First-principles data

r2SCAN meta-GGA run on Mg2OsAg (Fm-3m, #225) finished: formation energy from the elements = 0.22 eV/atom
r2SCAN meta-GGA run on BaAgSeF (P4/nmm) finished: calculated smallest valence-to-conduction band separation at the same k-point = 1.75 eV
r2SCAN meta-GGA run on LiPaO3 (R3c) finished: magnetization M = 0.00 μ_B/atom
HSE06 hybrid DFT run on HfZr2N4 (I-42d) finished: calculated band gap E_g = 1.64 eV
r2SCAN meta-GGA run on LaNb4O6 (P4/mmm) finished: average volume per atom = 12.7 Å^3/atom
r²SCAN+rVV10 run on Li2MgSnSe4 (I-4m2, #119) finished: average volume per atom = 20.9 Å^3/atom
Boltzmann equation in the hybrid HSE06 run on CuBe2BS4 (P-42m), temperature: 300 finished: orientation-averaged phonon thermal conductivity at 300 K calculated with the HSE06 hybrid functional = 20.9 W m-1 K-1, HSE06-BTE phonon thermal conductivity at 300 K, minimised over all directions = 20.73 W m-1 K-1, ratio of largest to smallest principal lattice thermal conductivity at 300 K from the phonon Boltzmann equation at the HSE06 level = 1.02, average phonon broadening relative to mode frequency at 300 K from the BTE with the HSE06 hybrid functional = 0.71 %, relative weight of the Wigner coherence term in κ_lat at 300 K (BTE with the HSE06 hybrid functional) = 0.76 %
r2SCAN meta-GGA run on CuAl2-type Fe2B finished: average volume per atom = 9.2 Å^3/atom; vs experimental value: volume = 9.24 Å³/atom (diffraction)